Simulation summary

## SmLa2O4Br [P4/mmm]
r²SCAN results
V/N: 19.3 Å³/atom

## MgZn2SSe2 [I-4m2, tetragonal], +2% (100) biaxial strain
GLLB-SC results
calculated band gap: 3.09 eV

## NiO [P3m1]
r²SCAN results
DOS within ~0.2 eV of EF: 0.374 states/eV per atom
spin polarisation near the Fermi level: -99.99 %
largest on-site spin moment: 1.658 Bohr magnetons
observed: NiO (rock salt, Fm-3m): ordered moment = 2 μB (for Ni)

## MoNi4 [I4/m, tetragonal], -1.5% (001) biaxial strain
HISS results
DOS within ~0.2 eV of EF: 0.572 states/eV per atom
E(ε) − E(0): 4.237 meV per atom
avg. in-plane stress (+ = tension): -4.202 GPa

## BeCdPb2Bi4 [I-4, tetragonal]
GGA-PBEsol results
single-crystal elastic constant C33: 49.97 GPa
single-crystal elastic constant C44: 15.86 GPa
ν (Hill average): 0.359
isotropic aggregate VP: 2.556 km s⁻¹
polycrystalline shear wave velocity: 1.197 km s⁻¹
Debye characteristic temperature from elastic data: 122.7 K

## In3Ga3Sb2As4 [Cm, monoclinic]
r²SCAN+D3(BJ)-ATM results
V/N: 27.2 Å³/atom

## ordered Rb1.25Li0.75O [P-43m, cubic]
MACE-MPA-0 (machine-learned potential) results
frequency of the highest optical mode at Γ in the computed cell: 348.4 1/cm

## Ba3CdTa2O9 [P-3m1, trigonal]
GW (G₀W₀@r²SCAN) results
calculated band gap: 5.32 eV

## RuGa2Al6 [P-62m, hexagonal]
HSE results
single-crystal elastic constant C33: 158.2 GPa
single-crystal elastic constant C44: 49.66 GPa
ν (Hill average): 0.247
isotropic aggregate VP: 6.235 km s⁻¹
polycrystalline shear wave velocity: 3.614 km s⁻¹
Debye characteristic temperature from elastic data: 474.3 K

## Sr2LaTaO6 [C2/m, monoclinic]
r²SCAN results
calculated Eg (direct): 4.444 eV

## Hf2CoN [Cmcm, orthorhombic], -1.6% axial strain in the [010] direction
r²SCAN results
wavenumber of the lowest-lying optical phonon at the Brillouin zone centre (negative if imaginary): 32.76 1/cm

## GeSbS3 [R3m]
rVV10 results
V/N: 22.7 Å³/atom

## FeSb2 [I4/mcm, tetragonal]
GGA-PBEsol results
net spin moment: 0.65 μ_B/atom

## VCo3Te4 [P-43m, cubic]
GGA-PBEsol results
remark: without LO-TO splitting
maximum zone-center phonon frequency (no LO-TO splitting): 290 1/cm

## Ca2SiO4 [Pbam, orthorhombic]
SevenNet-0 (machine-learned potential) results
wavenumber of the lowest-lying optical phonon at the Brillouin zone centre (negative if imaginary): -195.3 1/cm

## L12 ZrAl3 [Pm-3m, cubic]
GGA-PBEsol results
V/N: 16.9 Å³/atom
observed: ZrAl3 (I4/mmm): volume = 17.28 Å³/atom (diffraction)